Formula & Symmetry & Case & lab value & Functional & Formation energy per atom [eV per atom] \\
\hline
Li16Tl15Zn16PdS32 & P1 & - & - & r2SCANh & -0.95 \\
Ni$_2$CuSi$_4$ & R-3m & - & - & r²SCAN & -0.05 \\
LaVGe$_3$ & P6$_3$/mmc & - & - & r2SCAN+rVV10 & -0.67 \\
Ti$_3$Zn$_2$N & P4$_1$32 & - & - & r²SCAN & -0.84 \\
SrYIn & P6$_3$/mmc & - & - & r²SCAN & -0.40 \\
La$_3$ZrSb$_5$ & P6$_3$/mcm & - & - & r2SCAN+rVV10 & -1.25 \\
Hf3Zr2Ge3 & P63/mcm & - & - & r²SCAN & -0.78 \\
indium monotelluride & R3m & - & InTe (I4/mcm): formation enthalpy -17.2 kcal/mol, or -0.373 eV/atom (298 K) & HSE06+D3 & -0.37 \\
Rb$_4$In$_2$S$_5$ & P-1 & - & - & r2SCAN+rVV10 & -1.24 \\
siliceous ferrierite (SiO2) & Immm & - & SiO2 (P3121): formation enthalpy -910.9 kJ/mol (298 K, Kubaschewski thermochemical tables) & r²SCAN & -3.00 \\
Nb2MoSi & P42/nbc & no spin & - & r²SCAN & -0.42 \\
La$_5$Te$_4$I & I4/m & - & - & r2SCAN+rVV10 & -1.71 \\
CdZn$_{15}$Ge$_{16}$P$_{32}$ & I-4 & - & - & r²SCAN & -0.28 \\
ZnNi$_2$O$_4$ & I4$_1$/a & - & - & r²SCAN & -1.28 \\
Al$_3$AsTe$_3$ & Cm & - & - & r2SCAN+rVV10 & -0.53 \\
BaAl2Te4 & Cccm & - & - & HSE06+D3 & -1.03 \\
Mg2SnSiN4 & I-42m & - & - & r²SCAN & -0.86 \\
Y$_2$MgRh$_2$ & Immm & - & - & r²SCAN & -0.75 \\
Ba$_3$Zr$_2$O$_7$ & I4/mmm & - & - & r2SCAN+rVV10 & -3.54 \\
CsNd$_2$Ag$_3$Te$_5$ & Cmcm & - & - & r2SCAN+rVV10 & -1.07 \\
Zr2TiN3 & P-3m1 & - & - & r²SCAN & -1.90 \\
α-copper indium diselenide & - & - & formation enthalpy -200 kJ/mol & r²SCAN & -0.56 \\
ScAl$_7$Ta$_{16}$O$_{48}$ & Fmmm & - & - & r²SCAN & -3.08 \\
YCuGa$_3$ & I-4m2 & - & - & r²SCAN & -0.53 \\